Computed values

According to rSCAN, In4GaAs4Sb [R3m] (remark: doubtful: it includes the strain energy of another functional's geometry) has a ΔE_f of -0.35 eV per atom.
According to DFT-HSE06, Sr2ZnAsPO8 [R3m] has a calculated minimum vertical band gap of 4.148 eV and a median of the optical transition energies of 12.36 eV.
According to mBEEF, monoclinic MoPdTe4 [P21/c] has a density of states within about 0.4 eV of the Fermi energy of 0.567 states/eV per atom.
According to DFT-PBEsol, tetragonal K2HgSiTe4 [P4/nbm] (P-42m ordered phase, 100% dissimilar pairs) has a highest zone-center phonon frequency of the computed cell of 341.7 cm^-1, a ΔE vs. I-42m order of 11.27 meV/atom and a harmonic mean of the directional hole effective masses of 1.085 m0.
At the DFT-PBEsol level, orthorhombic ordered In0.4Ga0.6As [Imm2] (biaxially strained by +2% in the (001) plane) shows a cell volume per atom of 25.3 Å^3/atom.
At the r2SCAN+rVV10 level, monoclinic NbSn2S6 [C2/m] (+3% [001] uniaxial strain, lateral dimensions fixed) shows a calculated E_g of 0.00 eV.
At the PET-MAD-S 1.6 (machine-learned potential) level, monoclinic Ag2InGa4 [C2/m] shows a polycrystalline shear modulus in the Voigt-Reuss-Hill approximation of 5.96 GPa, a Hill-averaged Young's modulus of 17.30 GPa, a Poisson's ratio ν_H in the Hill approximation of 0.453, a polycrystalline longitudinal sound velocity of 3.031 km/s, a S-wave velocity of the polycrystalline material of 0.893 km/s and a Θ_D (elastic) of 112.9 K.
At the DFT-HSE06 level, Cr3Si-type Nb3Si shows a density of states within about 0.2 eV of the Fermi energy of 0.889 states/eV per atom.
According to PET-OMat-S (machine-learned potential), triclinic Cr3NiP4 [P-1] (remark: not the ground state) has a bulk elastic modulus of 149 GPa.
According to rev-vdW-DF2, W2TiMoTe8 [P3m1] (-1.6% uniaxial strain along [1-100]) has a density of states within about 0.4 eV of the Fermi energy of 0.343 states/eV per atom, a total energy per atom referenced to zero strain of 1.666 meV/atom and a σ_uniaxial (tensile > 0) of -1.326 GPa.
At the SG4 level, trigonal InGa5P2Sb4 [P3m1] (pressurized to 3 GPa) shows a cell volume per atom of 25.1 Å^3/atom.
At the TM level, monoclinic Au3Ni4 [C2/m] (spin-unpolarized) (remark: doubtful: it includes the strain energy of another functional's geometry) shows a total energy relative to the FM-initialised calculation of 25.78 meV per Ni atom.
At the DFT-HSE06 level, rhombohedral Ag3TaSeTe3 [R3m] shows a calculated E_g of 0.64 eV.
According to r2SCAN+rVV10, monoclinic Ni6Ag2SnPb11 [Pm] has a cell volume per atom of 21.9 Å^3/atom.
At the DFT-r2SCAN level, tetragonal FeNi9Zn2 [P4/mmm] (pressurized to 7.5 GPa) shows a cell volume per atom of 10.6 Å^3/atom.
According to sX-LDA, wolframite nickel tungsten oxide has a magnetization M of 0.33 μB/atom.
At the r2SCAN+rVV10 level, monoclinic tungsten(V) oxytribromide (WOBr3) [C2/m] shows a ΔE_f of -1.21 eV per atom. Measurements on WOBr3 (phase not stated) find a formation enthalpy of -527 kJ/mol (single crystal).
According to DFT-r2SCAN, cubic PuZn2 [Fd-3m] has a cell volume per atom of 18.8 Å^3/atom. As measured, it has a volume of 19.47 Å³/atom (diffraction).
At the MACE-MPA-0 (machine-learned potential) level, RbAuS2 [Cmcm] (remark: doubtful: it relaxed to a cell whose proportions differ from the given one's by over 8%; without LO-TO splitting) shows a highest phonon wavenumber at q = 0 (without LO–TO splitting) of 307 cm^-1.
At the DFT (LDA) level, MnCuZn6 [P4/mmm] (+1% biaxial strain in the (001) plane) shows a magnetization M of 0.36 μB/atom.
At the PBEsol+DMFT level, tetragonal Co2Ni9As [P4/mmm] (biaxially strained by -0.8% in the (001) plane) shows a maximum dynamically screened moment of a d shell in the paramagnetic state of 1.367 Bohr magnetons, a maximum short-time (τ = 0) d-shell moment of 1.778 Bohr magnetons and a ratio of the quasiparticle effective mass to the band mass of 2.730.
According to evGW0@PBEsol, monoclinic SnGeSi2O8 [Pm] (lattice parameters set to TiGeSi2O8 values) has a calculated E_g of 5.64 eV.
At the DFT-PBEsol level, orthorhombic Pd3Al [Cmmm] shows a ΔE_f of -0.58 eV per atom.
At the DFT-HSE06 level, zinc-blende lead monotelluride [F-43m] shows a calculated minimum vertical band gap of 1.604 eV. In experiments on PbTe (rocksalt, Fm-3m), the smallest direct gap is 0.32 eV (300 K).